DFT results

With MACE-MPA-0 (machine-learned potential), we obtain for CdZnSnO4 (space group Pmma) (-1% uniaxial strain along [001]) a V/N of 13 Å^3/atom.
Calculations on Pb2CoTeO6 (space group R-3) (+2.4% uniaxial strain along [0001]) with DFT-PBEsol yield a V/N of 13 Å^3/atom. Experiment gives unstrained Pb2CoTeO6 (Fm-3m) a volume of 12.82 Å³/atom (diffraction).
With DFT-HSE06, we obtain for WPd3 (space group Pm-3n) a V/N of 15 Å^3/atom.
With PET-MAD-S 1.6 (machine-learned potential), we obtain for Al3Ga4P2As5 (space group Imm2, no. 44) (at a pressure of 1 GPa) a V/N of 22 Å^3/atom.
Calculations on intermetallic WMoIrCu (space group Pmm2, no. 25) (under uniaxial strain of +1% in the [010] direction) with DFT-PBEsol yield a V/N of 14 Å^3/atom.
Calculations on the copper bismuth lead oxide CuBi2PbO6 (space group R3, no. 146) with DFT-PBEsol yield a V/N of 14 Å^3/atom.
With PET-OMat-S (machine-learned potential), we obtain for the copper zinc germanide Cu4ZnGe (space group P-1, no. 2) a V/N of 13 Å^3/atom.
With OFR2, we obtain for the calcium nickel copper boride CaNi3CuB (space group P6/mmm, no. 191) a V/N of 12 Å^3/atom.
With DFT (LDA), we obtain for intermetallic CoPd3 (space group R-3m, no. 166) (at a pressure of 5 GPa) a V/N of 13 Å^3/atom.
With DFT-HSE06, we obtain for the rubidium scandium gallium fluoride RbScGaF7 (space group Amm2, no. 38) (under uniaxial strain of +1.2% in the [001] direction) a V/N of 14 Å^3/atom.
With r2SCAN+D3(BJ), we obtain for Sb2Ga2Se3Te3 (space group P2/m, no. 10) a V/N of 27 Å^3/atom.
Calculations on the plutonium fluoride PuF3 (space group P63/mmc, no. 194) (under uniaxial strain of +1.6% in the [11-20] direction) with PET-OMat-S (machine-learned potential) yield a V/N of 14 Å^3/atom.
With MACE-MPA-0 (machine-learned potential), we obtain for intermetallic MnRu4Pb3 (space group I4/mmm, no. 139) a V/N of 17 Å^3/atom.
With DFT-HSE06, we obtain for intermetallic Mg2NiAl (space group P63/mmc, no. 194) (under uniaxial strain of -0.75% in the [1-100] direction) a V/N of 17 Å^3/atom.
With DFT-r2SCAN, we obtain for In6N4PAs (space group P3m1, no. 156) a V/N of 19 Å^3/atom.
With DFT-PBEsol, we obtain for Ga3PAsSb (space group P3m1, no. 156) (P3m1 chemical order, 25% hetero-pairs) a V/N of 24 Å^3/atom.
With SevenNet-l3i5 (machine-learned potential), we obtain for Sr2AsCl (space group R-3m, no. 166) a V/N of 32 Å^3/atom.
Calculations on AlIn5P2As4 (space group P4mm, no. 99) (under uniaxial strain of -2% in the [110] direction) with DFT-PBEsol yield a V/N of 21 Å^3/atom.
Calculations on intermetallic Ta5Rh (space group Cmmm, no. 65) (under uniaxial strain of +2% in the [100] direction) with PET-OMAD-S (machine-learned potential) yield a V/N of 17 Å^3/atom.
Calculations on Ag12CuAu (space group Cmmm) (-1% uniaxial strain along [100]) with SevenNet-l3i5 (machine-learned potential) yield a V/N of 18 Å^3/atom.
Calculations on intermetallic Ag8Cu (space group C2/m, no. 12) (under biaxial strain of +4.5% in the (100) plane) with PET-OMat-S (machine-learned potential) yield a V/N of 18 Å^3/atom.
Calculations on intermetallic TiMnRuAl (space group F-43m, no. 216) (tetrahedral spin order) with DFT-PBEsol yield a V/N of 13 Å^3/atom.
With MACE-MPA-0 (machine-learned potential), we obtain for intermetallic Co4PdNi (space group P-6m2, no. 187) a V/N of 12 Å^3/atom.
With rev-vdW-DF2, we obtain for Sn3TaS2Se6 (space group P3m1, no. 156) (at a pressure of 3 GPa) a V/N of 23 Å^3/atom.